Calculated properties

When Sn2GeS3 in P-3m1, #164 is calculated with DFT-PBE, the bulk modulus B_0 is 57 GPa.

When MoIrSiGe in Pmm2, #25 is calculated with PET-OMat-S (machine-learned potential), the bulk modulus B_0 is 209 GPa.

When CsCl-type PdCu is calculated with WC, the bulk modulus B_0 is 171 GPa.

When Pt4Ni4Ge3V5 in Pm, #6 is calculated with MACE-MPA-0 (machine-learned potential), the bulk modulus B_0 is 165 GPa.

When YTaO4 in P21, #4 is calculated with MACE-MPA-0 (machine-learned potential), the bulk modulus B_0 is 157 GPa.

When MgLuIn3Zn3 in P-4m2, #115 is calculated with PET-OMat-S (machine-learned potential), the bulk modulus B_0 is 49 GPa.

When WNbSi4 in C2/m, #12 is calculated with PET-MAD-S 1.6 (machine-learned potential), the bulk modulus B_0 is 175 GPa.

We ran DFT-PBE on 2H-Au and found that its bulk modulus B_0 is 144 GPa. When Au (Fm-3m) is measured, the bulk modulus is 173 GPa.

We ran DFT-PBE on SrB6 in Pm-3m and found that its bulk modulus B_0 is 147 GPa.

When V3CrO8 in Cmmm is calculated with MACE-MPA-0 (machine-learned potential), the bulk modulus B_0 is 201 GPa.

We ran SevenNet-0 (machine-learned potential) on ZrCo6Ge3Si3 in P-6m2, #187 and found that its bulk modulus B_0 is 204 GPa.

We ran DFT-PBE on θ-TaN in P-6m2 and found that its bulk modulus B_0 is 338 GPa. Measurements on it find a bulk modulus of 369 GPa (powder, synchrotron XRD in a diamond anvil cell to 41 GPa).

When Hf3Ti4N7 in R-3m, #166 is calculated with PET-MAD-S 1.6 (machine-learned potential), the bulk modulus B_0 is 245 GPa.

When AlSc2N3 in Immm, #71 is calculated with PET-OMat-S (machine-learned potential), the bulk modulus B_0 is 209 GPa.

We ran DFT-PBEsol on Mg2Zn2S3Se in P3m1 and found that its bulk modulus B_0 is 64 GPa.

When ThPtSn in F-43m, #216 is calculated with SevenNet-l3i5 (machine-learned potential), the bulk modulus B_0 is 99 GPa.

We ran DFT-PBEsol on Ga3As2Sb in Imm2, #44 (lattice fixed to that of In3As2Sb) and found that its bulk modulus B_0 is 19 GPa.

When CdIn2S4 in I-4, #82 is calculated with MACE-MPA-0 (machine-learned potential), the bulk modulus B_0 is 31 GPa. Experimentally, CdIn2S4 (Fd-3m) has a bulk modulus of 78 GPa (powder, high-pressure X-ray diffraction).

We ran PBE+D3(BJ) on Zn3Se2Te in P-3m1, #164 and found that its bulk modulus B_0 is 73 GPa.

We ran PET-MAD-S 1.6 (machine-learned potential) on HfTa2NbC4 in R3m and found that its bulk modulus B_0 is 250 GPa.

When Si3CSn2 in P3m1, #156 is calculated with PET-OMat-S (machine-learned potential), the bulk modulus B_0 is 74 GPa.

We ran MACE-MPA-0+D3(BJ) (machine-learned potential) on GaLuO3 in R3c, #161 and found that its bulk modulus B_0 is 159 GPa.

When RuGe in Pm-3m, #221 (lattice fixed to that of RuSi) is calculated with DFT (LDA), the bulk modulus B_0 is 371 GPa.

We ran DFT-PBEsol on rutile TiO2 in P42/mnm and found that its bulk modulus B_0 is 227 GPa. In the lab, it shows a bulk modulus of 210.6 GPa (rutile, 298 K, Reuss value from single-crystal elastic constants).